Calculated properties

Crystal & Space group & System & Method & Remark & Result & experimental value \\
\hline
LaRu$_3$B$_2$ & P6/mmm, #191 & - & r2SCAN & - & magnetic moment 0.0 μB/atom & - \\
MgZnO$_2$ & Pmmn, #59 & - & r2SCAN & - & magnetic moment 0.0 μB/atom & - \\
BiIn$_3$Te$_2$(112) slab & I4/mmm, #139 & - & r2SCAN+rVV10 & - & work function 4.4 eV & - \\
Pt$_2$GaGeSe$_8$ & P2/m, #10 & neutral missing Se atom, Se-rich regime & r2SCAN & - & formation energy 0.3 eV & - \\
Cd$_6$(SH)S$_5$Cl(001) slab & P2$_1$/m, #11 & - & HSE06, as a correction to r2SCAN+rVV10 & - & ionisation energy by HSE06 6.54 eV; electron affinity by HSE06 at the most stable face 4.06 eV & - \\
SiC & R3m & - & HSE06+D3 & - & volume 10 Å³/atom & SiC (P3m1): volume 10.33 Å³/atom (diffraction) \\
Zn$_2$Hf$_4$N$_3$ & P6$_3$/mmc, #194 & - & r2SCAN & - & magnetic moment 0.0 μB/atom & - \\
YNi$_3$P$_3$(001) slab & I4/mmm, #139 & - & r2SCAN & on (001), next to P & energy of H2S's fragments side by side in r2SCAN -1.11 eV & - \\